Computed values

| compound | space group | system | method | result | observed |
|---|---|---|---|---|---|
| Sb2Se2Te | Cm | - | rev-vdW-DF2 | volume 28.9 A^3/atom | Sb2Se2Te (R3m): volume 28.79 Å³/atom (diffraction) |
| NbVO4 | Pmma | Ta_Nb, 1 out of 4 | DFT (r2SCAN) | lattice parameter a 3.931 angstrom; lattice constant b 6.218 angstrom; length of lattice vector c 8.794 angstrom; average distance from the dopant site to its 5 nearest neighbors 1.946 angstrom; relative change in volume per atom 0.127 % | - |
| VLaO4 | P21/c | - | r²SCAN+rVV10 | formation energy from the elements -3.32 eV/atom | - |
| IrRuBaAs2(100) slab | I-4m2 | film 6.1 angstroms in thickness | HISS | mean density of states in a window of roughly ±0.2 eV centred on EF 0.341 states/eV per atom | - |
| SnCu3 | P63/mmc | Pt_Sn, 1 out of 6 | DFT (LDA) | mean density of states in a window of roughly ±0.4 eV centred on EF 0.313 states/eV per atom | - |
| beta1-UK2F6 | - | - | HISS | magnetic moment 0.22 Bohr magnetons per atom | - |
| Ni2Co2Fe | R3m | - | DFT (LDA) | mean density of states in a window of roughly ±0.2 eV centred on EF 1.206 states/eV per atom; spin polarization near the Fermi level -63.99 %; largest atomic spin magnetic moment 2.363 Bohr magnetons | - |
| Al3Co2Mn(110) slab | P4/mmm | film 8.0 angstroms in thickness | PBEsol+DMFT | highest long-lived on-site d-electron moment in the paramagnetic (PM) phase 2.954 Bohr magnetons; largest instantaneous d-shell magnetic moment 3.222 Bohr magnetons | - |